Simulation summary

Crystal  Space group  Case  Method  Remark  Result  experiment
ordered NiGe₀.₅Si₀.₅  P2₁/m, no. 11  under biaxial strain of +2% in the (001) plane, other dimensions fixed  optB88-vdW  -  electronic DOS in a window of about ±0.2 eV centered on the Fermi energy 0.275 states/eV per atom  -
MgZnSi2O6  R3  -  LDA  -  volume 8.7 Å3/atom  -
ordered Ge₁.₅Si₁.₅N₄  Pm, no. 6  +0.75% isotropic strain within the (100) plane  PBE  -  total energy per atom referenced to zero strain 1.500 meV/atom; average in-plane stress (tensile positive) 2.836 GPa  -
IrNi₂Au  Pmmm, no. 47  at p = 1.5 GPa  MS2  doubtful  net spin moment 0.43 μB/atom  -
cubic perovskite BaMoO₃  Pm3̄m, no. 221  at p = 10 GPa  PBE  -  a-axis length 3.992 Å; volumetric mass density 7.340 g/cc; average nearest-neighbor distance 2.162 Å; shortest center-to-vertex distance in the Mo coordination polyhedron 1.996 Å; longest Mo–X distance (X = first-shell neighbor) 1.996 Å; (V − V0)/V0 -4.911 %  BaMoO3 (cubic perovskite, Pm-3m) at ambient pressure: a = 4.041 Å (300 K, powder XRD), density 7.08 g/cm³ (theoretical density)
Mo2RuCu  P4mm  -  PBEsol  -  resistivity–mean free path product in the basal plane 9.631 10⁻¹⁶ Ω m²; out-of-plane (c-axis) ρλ product 10.20 10⁻¹⁶ Ω m²  -
AuCuP  P4/nmm  -  PBEsol  -  electronic DOS in a window of about ±0.2 eV centered on the Fermi energy 0.371 states/eV per atom  -
In₄AlSbPAs₅  Cm, no. 8  -  PBEsol  -  ⟨dNN⟩ (Sb site, 4-fold coordination) 2.791 Å  -
CsNaF2  P4/mmm  -  mBJ  doubtful  hole effective mass (harmonic mean over directions) 1.630 m0  -
Sc2InGaO6  Cm  -  PBEsol  -  enthalpy of formation -2.65 eV/atom  -
FePtSb  P-62m  at 4 GPa  vdW-DF  -  net spin moment 0.86 μB/atom  -
rutile SnO2  P42/mnm  +1% biaxial strain in the (110) plane  PBEsol  -  volume 12.3 Å3/atom  unstrained SnO2 (P42/mnm): volume 11.92 Å³/atom (diffraction)
Gd₃PbVO₈  Cmcm, no. 63  -  PBE+U  -  a-axis length 5.746 Å; unit-cell edge length b 17.95 Å; cell parameter along the c axis 7.612 Å  -
anti-Ruddlesden-Popper Ca₄Sb₂O  I4/mmm, no. 139  +1.6% isotropic strain within the (001) plane  GLLB-SC  -  effective mass of electrons 0.27 m0  -
YGaAl₂N₄  C2/m, no. 12  -  PBEsol  -  ⟨dNN⟩ (Ga site, 6-fold coordination) 2.188 Å  -
Pb₄HgSnSe₆  P3̄m1, no. 164  -  PBE  doubtful: the gap is so narrow that the bands may be inverted  effective mass of electrons 0.13 m0  -